First-principles data

With r²SCANh, we obtain for Ca(OH)2 (P-3m1) an atomic volume of 11 Å³ per atom. In the lab, it shows a volume of 10.96 Å³/atom (diffraction).
With revTPSS, we obtain for MoPt2-type Pt2V an atomic volume of 14 Å³ per atom. Experiment gives Pt2V (Immm) a volume of 14.39 Å³/atom (diffraction).
With HSE06+D3, we obtain for SmCrO3 (Pnma) an atomic volume of 11 Å³ per atom. Experiment gives SmCrO3 (Pm-3m) a volume of 11.50 Å³/atom (diffraction).
Calculations on scacchite (manganese(II) chloride) with BEEF-vdW yield an atomic volume of 25 Å³ per atom.
With BEEF-vdW, we obtain for TlAsSe2 (P2_1/c) (remark: it relaxed far from the starting structure) an atomic volume of 32 Å³ per atom. When it is measured, the volume is 27.29 Å³/atom (293 K, diffraction).
With r²SCANh, we obtain for trirutile cobalt antimonate an atomic volume of 11 Å³ per atom. Experiment gives it a volume of 11.14 Å³/atom (diffraction).
With PET-OMATPES (a learned potential that was trained on r²SCAN), at its own relaxed structure and not DFT's, we obtain for Au2Zr (I4/mmm) an atomic volume of 19 Å³ per atom.
Calculations on CuAl2-type NiZr2 with PET-OMat (a learned potential that was trained on PBE), at its own relaxed structure and not DFT's yield an atomic volume of 18 Å³ per atom. Measurements on it find a volume of 18.32 Å³/atom (diffraction).
Calculations on YbAs (Fm-3m) with HSEsol yield an atomic volume of 24 Å³ per atom. Experimentally, YbAs (Fm-3m) has a volume of 23.12 Å³/atom (diffraction).
Calculations on orpiment (arsenic trisulfide) with revPBE (remark: it relaxed far from the starting structure) yield an atomic volume of 41 Å³ per atom. As measured, it has a volume of 23.38 Å³/atom (diffraction).
Calculations on K2O2 (Cmce) with rev-vdW-DF2 yield an atomic volume of 19 Å³ per atom. When it is measured, the volume is 19.10 Å³/atom (diffraction).
Calculations on monoclinic nickel diphosphide with vdW-DF-cx yield an atomic volume of 14 Å³ per atom. In experiments on it, the volume is 14.50 Å³/atom (diffraction).
Calculations on potassium hexaboride (Pm-3m) with PBE+D3 yield an atomic volume of 11 Å³ per atom.
With rVV10, we obtain for cementite-type Pd3Si an atomic volume of 15 Å³ per atom.
Calculations on spessartine garnet Al2Mn3Si3O12 with DFT (LDA) yield an atomic volume of 9 Å³ per atom. Experiment gives Al2Mn3Si3O12 (Ia-3d) a volume of 9.81 Å³/atom (348 K, diffraction).
With revPBE+D3, we obtain for thallium arsenic selenide (R3m) an atomic volume of 28 Å³ per atom. In experiments on it, the volume is 28.50 Å³/atom (diffraction).